Simulation summary

At the Stillinger-Weber (force field) level, Hg₂Zn₃S₄Se (Imm2, #44) (+3% shear strain between [100] and [010]) shows an energy relative to the unstrained cell of 1.154 meV/atom and a shear stress of 0.551 GPa.

According to DFT (PBE), SnHfN₂ (Ima2, #46) has an electron effective mass of 0.44 electron masses.

According to DFT (PBE), Si₂GeO₆ (C222, #21) (-1% biaxial strain in the (001) plane) has an energy relative to the unstrained cell of 1.244 meV/atom and a mean in-plane stress, positive in tension of -1.168 GPa.

According to PET-OMat-S (machine-learned potential), Al₂NP (P3m1, #156) (-4.5% biaxial strain in the (0001) plane) has a volume of 14.3 Å³ per atom.

According to DFT (PBEsol), 8H-silicon carbide (-0.8% biaxial strain in the (10-10) plane) has a lattice constant c of 19.97 Å, a density of 3.265 g/cm³, a mean distance to the nearest neighbour of 1.876 Å, a shortest distance from C to its first shell of neighbours of 1.875 Å, a longest distance from C to its first shell of neighbours of 1.884 Å and a strain normal to the (10-10) plane of 0.288 %. When unstrained SiC (8H1 (ccch stacking), P63mc) is measured, a = 3.079, c = 20.147 Å. When unstrained SiC (moissanite (hexagonal), P63mc) is measured, the density is 3.2 g/cm³.

According to DFT (PBEsol), CrNiSe2 (P-3m1) (+0.8% uniaxial strain along [1-100]) has a lattice constant a of 3.613 Å, a lattice constant c of 5.530 Å, a density of 7.170 g/cm³, a mean distance to the nearest neighbour of 2.485 Å, a shortest distance from Se to its first shell of neighbours of 2.474 Å and a longest distance from Se to its first shell of neighbours of 2.521 Å.

According to DFT (PBE), Co6HfZr2Si6 (C2/m) has a density of states within about 0.4 eV of the Fermi level of 0.588 states/eV per atom.

At the DFT (LDA) level, ordered SnS₀.₂₅Se₀.₇₅ (Pm, #6) (at 2 GPa) shows a calculated smallest direct gap of 0.493 eV. Experiment gives SnS0.25Se0.75 (alloy, Pnma) at ambient pressure a band gap of 0.94 eV (300 K).